Calculated properties

vdW-DF-cx predicts that GdAg2 [I4/mmm] (remark: in its own antiferromagnetic order) has a net magnetic moment μ of 0.00 Bohr magnetons per atom.
r2SCAN+rVV10 predicts that CdSiP₂ [I-42d, no. 122] has an E_form of -0.28 eV/atom. In experiments on it, the formation enthalpy is -108.8 kJ/mol.
r2SCAN gives ZrAu2 [I4/mmm] a local spin moment on Zr of 0.21 μ_B.
RPBE gives α-Sn an atomic volume of 38.1 Å³ per atom. Measurements on Sn (Fd-3m) find a volume of 34.19 Å³/atom (diffraction).
r2SCAN gives OsAl₂ [I4/mmm, no. 139] an atomic volume of 13.8 Å³ per atom.
r2SCAN gives Na2WO4 [Fd-3m] an E_form of -2.32 eV/atom. As measured, it has a formation enthalpy of -1545 kJ/mol (reaction calorimetry).
PBEsol predicts that spinel ZnMn₂O₄ has a local spin moment on Mn of 3.03 μ_B.
CAM-B3LYP predicts that Cu2CoSnS4 [I-42m] (on the r2SCAN structure) has a calculated VBM–CBM gap of 4.22 eV.
r2SCAN0 gives ZrSeS [P3m1, no. 156] a calculated VBM–CBM gap of 2.30 eV. In experiments on ZrSeS (P-3m1), the band gap is 1.46 eV (single crystal, n-type, approximate).
HLE17 predicts that CdCl₂ [R-3m, no. 166] (lattice parameters and atomic positions from r2SCAN+rVV10) has a calculated VBM–CBM gap of 4.66 eV. As measured, it has a band gap of 6.4 eV (single crystal, near-normal-incidence reflectance).
PBE+U gives Ca₃Cr₂Si₃O₁₂ [Ia-3d, no. 230] a G (polycrystalline average) of 84.7 GPa, an orientation-averaged Young's modulus of 212 GPa, a ν (polycrystalline) of 0.252, a single-crystal elastic constant C11 of 274 GPa, a single-crystal elastic constant C12 of 76.5 GPa and a single-crystal elastic constant C13 of 76.5 GPa. Experiment gives Ca3Cr2Si3O12 (Ia-3d) a shear modulus of 92 GPa (uvarovite, garnet, single crystal, 298 K), a C11 of 304 GPa (uvarovite, garnet, single crystal, 298 K) and a C12 of 91 GPa (uvarovite, garnet, single crystal, 298 K).
revTPSS predicts that rhombohedral BiI₃ (remark: it relaxed far from the starting structure) has an E_form of -0.49 eV/atom. In experiments on it, the formation enthalpy is -150 kJ/mol (298 K).